First-principles data

According to GW (G0W0 from PBE), B20 FeSi ((111) in-plane biaxial strain of +1%) has a calculated min. direct gap of 0.295 eV. When unstrained FeSi (cubic FeSi (B20), P213) is measured, the smallest direct gap is 0.07 eV (single crystal, 7 K, spectroscopic ellipsometry). At the DFT (PBE) level, Cs2LiInCl6 (P4/mmm) shows a calculated min. direct gap of 1.248 eV. According to DFT (PBEsol), KZn2BO3Cl2 (R32) has a calculated min. direct gap of 4.211 eV. According to RPBE, Li2TaNbS6 (R3) (-2% biaxial strain in the (0001) plane) has a calculated min. direct gap of 0.928 eV. According to DFT (PBEsol), Sc₂AlN₃ (Immm, orthorhombic) has a calculated min. direct gap of 1.560 eV. According to PBE0, ScInAlN₃ (Cm, monoclinic) has a calculated min. direct gap of 3.941 eV. At the HSE06 hybrid DFT level, ordered AlP₀.₅Sb₀.₅ (R3m, rhombohedral) (under 8 GPa pressure) shows a calculated min. direct gap of 1.309 eV. At the HSE06@PBE level, InAlO₃ (Cm, monoclinic) shows a calculated min. direct gap of 3.794 eV.